With r2SCAN+rVV10, we obtain for rhombohedral RbScTeSe(10-17) surface (R3m, No. 160) a surface energy per unit area of 0.44 J/m2.
Calculations on BeAl2O4 (Pnma) with r²SCAN yield a volumetric mass density of 3.71 g/cm3, an energy relative to competing phases of -16 meV per atom and an atomization energy per atom of 6.42 eV atom⁻¹. In experiments on it, the density is 3.73 g/cm³ (chrysoberyl).
Calculations on hexagonal Sc3Ni13B2 (P6/mmm, No. 191) with r²SCAN yield a formation energy from the elements of -0.38 eV atom⁻¹.
Calculations on monoclinic Pd6InBi11 (Cm, No. 8) with r²SCAN yield a magnetic moment of 0.00 μB/atom.
With r²SCAN, we obtain for orthorhombic ordered K0.5Na0.5NbO3 (Amm2, No. 38) a bulk modulus B of 139 GPa. Experiment gives K0.5Na0.5NbO3 (alloy, Amm2) a bulk modulus of 127.7 GPa (resonant ultrasound spectroscopy).
With r²SCAN, we obtain for tetragonal Sc2MgCu2(221) surface (P4/mbm, No. 127) a surface energy per unit area of 1.43 J/m2.
With r²SCAN, we obtain for orthorhombic NbBC (Cmcm, No. 63) a computed band gap of 0.00 eV.
Calculations on tetragonal V5Pd25Te8 (I4/m, No. 87) with GGA-PBEsol yield a computed band gap of 0.00 eV.